Simulation summary

1. ordered Ge$_{0.25}$Si$_{0.75}$ [P-4m2, tetragonal], under biaxial strain of -2.4% in the (001) plane, other dimensions fixed: SCAN calculated band gap 0.35 eV
2. MgZnO2 [P4/mmm]: GW (G0W0@PBE) calculated band gap 3.48 eV; vs measured: Mg0.5Zn0.5O (alloy): band gap 4.5 eV (film, metastable solid solution)
3. InSc$_{2}$N$_{3}$ [P-3m1, trigonal]: r2SCAN meta-GGA calculated band gap 1.44 eV
4. LiF, P = 6 GPa: GLLB-SC calculated band gap 15.75 eV; vs measured: LiF (rock salt, Fm-3m) at ambient pressure: band gap 13.7 eV (mostly low-temperature values)
5. rock-salt NaCl [Fm-3m]: GW (G0W0@PBE) calculated band gap 8.07 eV; vs measured: band gap 8.97 eV
6. ordered Sc$_{0.25}$Ga$_{0.25}$Al$_{0.5}$N [P4mm, tetragonal], [001] axis strained uniaxially by +2%: DFT (PBE) calculated band gap 0.74 eV
7. SnGaSrH [P3m1, trigonal]: HSE06@PBE calculated band gap 0.94 eV
8. wurtzite ZnTe, [0001] axis strained uniaxially by +0.8%: HSE06 hybrid DFT calculated band gap 2.27 eV; vs measured: ZnTe (P63mc): band gap 2.3 eV (nanostructure, micro-photoluminescence of single nanowires at room temperature)
9. chalcopyrite-type NaPN$_{2}$, under biaxial strain of +3% in the (001) plane: HSE06@PBE calculated band gap 5.97 eV
10. zinc blende ZnS: GW (G0W0@PBE) calculated band gap 3.36 eV; vs measured: band gap 3.6 eV (β, 0 K)
11. rutile SnO2 [P42/mnm], +2.25% biaxial strain in the (001) plane: DFT-LDA calculated band gap 0.86 eV; vs measured: SnO2 (P42/mnm): band gap 3.6 eV (n-type)
12. zinc-blende AlAs [F-43m]: DFT-LDA calculated band gap 1.31 eV; vs measured: band gap 2.2 eV (0 K)
13. alpha-Zr$_{2}$N$_{2}$S, under biaxial strain of +2% in the (0001) plane: WC calculated band gap 0.57 eV; vs measured: Zr2N2S (P63/mmc): optical gap 2.9 eV (film, nanostructure, 99 nm, ellipsometry)
14. zinc-blende CdS [F-43m]: WC calculated band gap 0.97 eV; vs measured: band gap 2.4 eV (sphalerite)
15. α-MgLiN [F-43m, cubic]: DFT (PBEsol) calculated band gap 2.36 eV; vs measured: MgLiN (alloy, Fm-3m): band gap 3.3 eV
16. zinc-blende CdTe [F-43m]: HSE06 hybrid DFT calculated band gap 1.32 eV; vs measured: band gap 1.4 eV (zincblende)
17. BiLi$_{2}$Na [Fm-3m, cubic]: DFT-LDA calculated band gap 0.35 eV
18. Ag2CuIn [P-6m2]: r2SCAN meta-GGA calculated band gap 0.00 eV
19. antifluorite Li2Se [Fm-3m]: GW (G0W0@PBE) calculated band gap 4.52 eV
20. half-Heusler CoZrSb: DFT-LDA calculated band gap 1.09 eV
21. Al2NP [R3m], -2.4% biaxial strain in the (0001) plane: PBE+D3(BJ) calculated band gap 0.00 eV
22. ZnO, [0001] axis strained uniaxially by -1%: GW (G0W0@PBE) calculated band gap 1.87 eV; vs measured: unstrained ZnO (adamantine, P63mc): band gap 3.3 eV (300 K)
23. NaN$_{3}$ [R-3m, rhombohedral], P = 10 GPa: PBE0@PBE calculated band gap 5.60 eV
24. cubic diamond (C), P = 4 GPa: GLLB-SC calculated band gap 5.41 eV; vs measured: C (diamond, Fd-3m) at ambient pressure: band gap 5.47 eV